At the PET-OMat-S+D3(BJ) (machine-learned potential) level, Hg₂NBr (R3m) shows a lowest optical phonon at the zone centre (negative if imaginary) of 16.05 cm⁻¹.

At the LDA level, MoVN₂ (P3m1) shows a calculated band gap of 0.00 eV.

At the HSE06@PBE level, Al2TaNbS8 (C2) (-1.5% biaxial strain in the (001) plane) shows a calculated band gap of 2.65 eV.

At the PBE level, CuNiRh₂ (Cm) shows a calculated band gap of 0.00 eV.

According to r2SCAN, ordered WS₁.₅Se₀.₅ (P3m1) (remark: doubtful: it includes the strain energy of another functional's geometry) has a formation energy of -0.80 eV per atom.

According to PBEsol, stishovite (SiO2) (P42/mnm) (remark: doubtful) has an energy relative to the Ima2 structure of 38.49 meV/atom.

At the PBE level, VNb₅N₃ (Cm) shows a volume of 13.1 Å³ per atom.

According to GW (G0W0 from PBE), PtZrS₄ (P2/m) (+3% strain applied along the [010] axis) has a calculated smallest direct gap of 1.331 eV.

According to LDA, WCoCuAl (Pmm2) has a density of states within about 0.2 eV of the Fermi level of 0.585 states/eV per atom and a mean Fermi velocity of 3.514 10⁵ m/s.

At the rSCAN level, Sn₄PbTe₅ (I4/mmm) shows a formation energy of -0.31 eV per atom.

At the PBE level, IrMn₃N (P4̄m2) (uniaxial [100] strain of -2.4%, laterally clamped) shows a mean distance to the nearest neighbour of 2.052 Å, a shortest distance from Mn to its first shell of neighbours of 1.891 Å and a longest distance from Mn to its first shell of neighbours of 1.935 Å.

According to r2SCAN, zincblende Si₀.₅Ge₀.₅ (F4̄3m) (+3.6% shear, axes [110] and [001]) (remark: without LO-TO splitting) has a highest zone-center phonon of 422 cm⁻¹. Measurements on Si0.5Ge0.5 (diamond-type random alloy, Fd-3m) find a highest zone-centre phonon of 490 cm⁻¹ (film, 300 K, Raman scattering).

According to vdW-DF2, FeCl₂ (R3̄m) (+1.5% biaxial strain in (0001), no Poisson relaxation) has a magnetic moment of 1.33 μB per atom. As measured, unstrained FeCl2 (R-3m) has a saturation moment per atom of 1.467 μB (single crystal, in a saturating field, 4.2 K, saturation magnetisation above the metamagnetic transition).

At the PBE0 level, GaScO₃ (P6₃/mmc) shows a calculated band gap of 5.48 eV.

At the PBEsol level, ordered Ge₀.₄Si₀.₆C (P3m1) (biaxially strained by +1.5% in the (0001) plane) shows an energy relative to the unstrained cell of 8.002 meV/atom and a mean in-plane stress, positive in tension of 7.685 GPa.

According to r2SCAN, FeCu₃Ag₄F₁₂ (P1̄) has a largest spin moment on one atom of 4.240 μB.

According to RPBE, Cu₆Au (R3̄m) (-1% strain applied along the [0001] axis) has a volume of 13.6 Å³ per atom.

At the AM05 level, NaTl-type ZnLi (Fd3̄m) shows a calculated band gap of 0.00 eV.

At the r2SCAN level, InLiSe₂ (P3m1) shows a calculated band gap of 0.54 eV. In experiments on InLiSe2 (orthorhombic, Pna21), the band gap is 2.86 eV (direct).

According to MACE-MPA-0 (machine-learned potential), Ti2Pt2GeSi (Pmn21) has a lowest optical phonon at the zone centre (negative if imaginary) of 72.02 cm⁻¹.

According to GFN1-xTB (tight binding), BAs (P6₃/mmc) (biaxially strained by +1.5% in the (0001) plane) has a lowest optical phonon at the zone centre (negative if imaginary) of -180.6 cm⁻¹.

At the PET-MAD-S 1.6 (machine-learned potential) level, W₃In (Fm3̄m) (remark: without LO-TO splitting) shows a highest zone-center phonon of 195 cm⁻¹.

According to LDA, Nb₂ZrSnS₈ (P3m1) (biaxially strained by +1.6% in the (0001) plane) has a density of states within about 0.4 eV of the Fermi level of 0.370 states/eV per atom.

According to PBE, Nb₂TaC₃ (P3̄m1) (+3.6% strain applied along the [0001] axis) has a calculated band gap of 0.00 eV.